Simulation summary

| Crystal | Symmetry | System | Theory | Remark | Result | experiment |
|---|---|---|---|---|---|---|
| tetragonal SiO2 | #122 | - | GGA-PBEsol | without LO-TO splitting | highest optical phonon frequency at Γ 1102 1/cm | SiO2 (rutile (stishovite), P42/mnm): highest zone-centre phonon 967 cm⁻¹ (Raman scattering) |
| monoclinic PbGe | #12 | at 2 GPa | HSE | - | volume 30.3 Å3/atom | - |
| NiSe2 | P-3m1 | - | HISS+SOC | - | DOS within ~0.2 eV of EF 0.331 states/eV per atom; average Fermi velocity 5.193 10⁵ m/s | - |
| orthorhombic BiF3 | #63 | - | GGA-PBEsol | - | ΔEf -2.43 eV/atom | BiF3 (phase not stated): formation enthalpy -217.6 kcal/mol (298 K) |
| δ′-NbN | #194 | [1-100] axis strained uniaxially by +1.5% | HISS | - | lowest q = 0 optical phonon frequency ν_opt (minus sign if imaginary) 183.0 1/cm | - |
| tetragonal NaAgGa2Te4 | #82 | - | SCAN | - | reciprocal of the direction-averaged inverse hole effective mass 0.257 mₑ | - |
| orthorhombic ordered Rb0.6Na0.4I | #71 | - | HISS | doubtful | reciprocal of the direction-averaged inverse hole effective mass 1.099 mₑ | - |
| rhombohedral AlBP2 | #160 | [0001] axis strained uniaxially by -1% | r²SCAN | - | ΔE vs. the undeformed cell 1.431 meV atom⁻¹; uniaxial stress (+ tensile, − compressive) -2.770 GPa | - |
| orthorhombic Sc3Ru2Au | #65 | - | GGA-PBEsol | - | longitudinal wave velocity of the polycrystalline aggregate 5.196 km s⁻¹; shear sound speed (polycrystalline) 2.778 km s⁻¹; Debye temperature derived from elastic moduli 361.4 K | - |
| trigonal AlBN2 | #156 | at 10 GPa | GGA-PBEsol | without LO-TO splitting | highest optical phonon frequency at Γ 1052 1/cm | - |
| SnSi6C7 | I-4m2 | - | PET-OMAD-S (machine-learned potential) | - | ΔEf -0.07 eV/atom | - |
| tetragonal NaLi2AgI4 | #121 | [110] axis strained uniaxially by -3% | HSE | - | theoretical energy gap 4.16 eV | - |
| orthorhombic Ti4ZnPd | #65 | - | r²SCAN | without LO-TO splitting | highest optical phonon frequency at Γ 307 1/cm | - |
| triclinic CsRbHOCl | #1 | ε_biax = +1.5% in the (001) plane | MACE-MPA-0 (machine-learned potential) | - | volume 29.3 Å3/atom | - |
| orthorhombic VRh | #65 | - | GGA-PBEsol | without LO-TO splitting | highest optical phonon frequency at Γ 310 1/cm | - |
| hexagonal BN | #187 | [1-100] axis strained uniaxially by -4.5% | LDA | - | lowest q = 0 optical phonon frequency ν_opt (minus sign if imaginary) 46.29 1/cm | - |